Computed values

Q: What does r²SCAN give for Cd5Te4S (R3m)?
A: The volume per atom is 33.1 Å³ per atom.

Task: estimate the HSE result for Ba3Sb2P (P-62m).
Answer: volume per atom 39.6 Å³ per atom

Q: What does GGA-PBEsol give for orthorhombic V3CP (Cmcm)?
A: The volume per atom is 11.0 Å³ per atom.

Task: estimate the HSE06+D3 result for rhombohedral ZnGaAsTe (R3m).
Answer: volume per atom 24.6 Å³ per atom

Q: What does HSEsol give for In2GeSe (I-42d)?
A: The volume per atom is 28.7 Å³ per atom.

Task: estimate the r²SCAN result for Sc2Pt4GaGe (Amm2).
Answer: volume per atom 16.6 Å³ per atom

Task: estimate the r²SCAN result for tetragonal indium monosulfide (I4/mmm).
Answer: volume per atom 22.3 Å³ per atom
Measurements on InS (Pnnm) find a volume of 23.29 Å³/atom (diffraction).

Q: What does r2SCAN+rVV10 give for Sc3P2 (Pnma)?
A: The volume per atom is 18.8 Å³ per atom.

Q: What does r2SCAN+rVV10 give for tetragonal CeRu2Si2 (I4/mmm)?
A: The volume per atom is 17.0 Å³ per atom.
As measured, CeRu2Si2 (I4/mmm) has a volume of 17.15 Å³/atom (diffraction).

Task: estimate the r2SCAN+U result for monoclinic Na3CuFe2O6 (C2/m).
Answer: volume per atom 10.4 Å³ per atom

Q: What does r²SCAN give for sigma-phase Nb2Al?
A: The volume per atom is 17.1 Å³ per atom.

Q: What does r²SCAN give for tetragonal MnCo4Ga5 (P4/mmm)?
A: The volume per atom is 12.1 Å³ per atom.

Task: estimate the r2SCAN+rVV10 result for CaPdSn (Pnma).
Answer: volume per atom 22.3 Å³ per atom

Q: What does r2SCAN+rVV10 give for hexagonal BaTaSe3 (P6_3/mmc)?
A: The volume per atom is 26.1 Å³ per atom.

Q: What does r²SCAN give for zinc-blende AlP (F-43m)?
A: The volume per atom is 20.6 Å³ per atom.

Task: estimate the r²SCAN result for cubic perovskite NaMoO3.
Answer: volume per atom 11.6 Å³ per atom